Calculated properties

As measured, NaTaO3 (orthorhombic perovskite, Pnma) has a formation enthalpy of -1378 kJ/mol (powder, 298 K, oxide melt solution calorimetry with thermochemical cycle). At the DFT (PBEsol) level, NaTaO3 (sodium metatantalate) (space group Cmmm, No. 65) shows a formation energy of -2.62 eV per atom. At the HSE06 hybrid DFT level, HfTiTa8Mo2 (space group P-1, No. 2) shows a formation energy of -0.01 eV per atom. According to HSE06 hybrid DFT, Sc3AlO (space group P6_3/mmc, No. 194) has a formation energy of -1.48 eV per atom. At the SevenNet-0 (machine-learned potential) level, LiYPdPb (space group F-43m, No. 216) shows a formation energy of -0.62 eV per atom. According to MS0, Sc3NiCu2 (space group P4/mmm, No. 123) (remark: doubtful: it includes the strain energy of another functional's geometry) has a formation energy of -0.38 eV per atom. At the MACE-MPA-0 (machine-learned potential) level, XA-type Mn2FeAl shows a formation energy of -0.16 eV per atom. At the r2SCAN+rVV10 level, Au2Cu2SnSb (space group I4mm) shows a formation energy of -0.03 eV per atom. At the HSE06 hybrid DFT level, Li3PSe3S (space group Cm) shows a formation energy of -0.91 eV per atom. According to DFT (PBEsol), Sc2Zr2Ag (space group I4/mmm, No. 139) has a formation energy of -0.12 eV per atom. At the DFT-LDA level, KTaF6 (potassium hexafluorotantalate(V)) (space group R-3m, No. 166) shows a formation energy of -3.45 eV per atom. At the HSE06 hybrid DFT level, Ta4RhCu (space group Cmmm, No. 65) shows a formation energy of -0.08 eV per atom. At the DFT-LDA level, BeAg2SiS4 (space group I-4, No. 82) (remark: doubtful: it includes the strain energy of another functional's geometry) shows a formation energy of -0.62 eV per atom. According to MACE-MPA-0 (machine-learned potential), TaNi6Sn (space group P4/mmm, No. 123) has a formation energy of -0.28 eV per atom. At the DFT-LDA level, Ga2Al2As3Sb (space group Cmm2) shows a formation energy of -0.30 eV per atom. At the PET-MAD-S 1.6 (machine-learned potential) level, ScIn2AlN4 (space group Cmmm) shows a formation energy of -0.76 eV per atom. At the r2SCAN+rVV10 level, Mg2Al (space group P63/mmc) shows a formation energy of 0.05 eV per atom.